hexagonal Mn5Si3 was studied in DFT (r2SCAN), where its bulk modulus B equals 147 GPa.
Sr2PI in R-3m was studied in r2SCAN+rVV10, where its bulk modulus B equals 33 GPa.
FeSi-type MnSi was studied in DFT (r2SCAN), where its bulk modulus B equals 189 GPa. When MnSi (P213) is measured, the bulk modulus is 164 GPa.
Sr2PBr in R-3m was studied in r2SCAN+rVV10, where its bulk modulus B equals 35 GPa.